Calculated properties

Pt<sub>3</sub>AgCu<sub>2</sub>Al<sub>2</sub> (space group Pmmm), neutral aluminum-site vacancy, 32-atom cell, μ<sub>i</sub> = μ<sub>i</sub>(pure element)
functional: DFT-r2SCAN
formation energy: 2.1 eV

Sr<sub>2</sub>PtI (001) surface (space group P2<sub>1</sub>/m), thickness t = 9.0 Å
functional: DFT-HSE06
work function: 3.0 eV

Fe<sub>2</sub>PdPt<sub>5</sub> (space group I4/mmm)
functional: EAM (force field)
remark: not the ground state
shear modulus (Hill average): 76.73 GPa
Young's modulus (Hill average): 210.3 GPa
highest zone-centre vibration of the computed cell: 225.5 cm⁻¹
energy of mixing from FePd3 and FePt3 in the Pm-3m structure: 11.25 meV/atom
Poisson's ratio (Hill average): 0.370
longitudinal speed of sound in a polycrystal: 4.567 km/s

LaAg<sub>2</sub>O<sub>4</sub> (space group C2/c), neutral antisite silver on the lanthanum sublattice, 28-atom simulation cell
functional: DFT-PBEsol
mean outward shift of the defect site's first shell of neighbours: 0.026 Å
largest shift of a host atom: 0.087 Å

HfZr<sub>5</sub>N<sub>3</sub> (space group Cmmm)
functional: vdW-DF2
density of states within about 0.4 eV of the Fermi level: 0.519 states/eV per atom

Na<sub>3</sub>AuO<sub>2</sub> (space group P4<sub>2</sub>/mnm)
functional: DFT-HSE06
volume: 18 Å³/atom
measured: volume = 17.97 Å³/atom (diffraction)

YPtPdIn (space group P-3m1)
functional: DFT-r2SCAN
lattice constant a: 4.555 Å
lattice constant c: 9.006 Å

ScPd<sub>2</sub>Cu (100) surface (space group I4/mmm), thickness t = 4.0 Å
functional: DFT-PBEsol
work function: 4.0 eV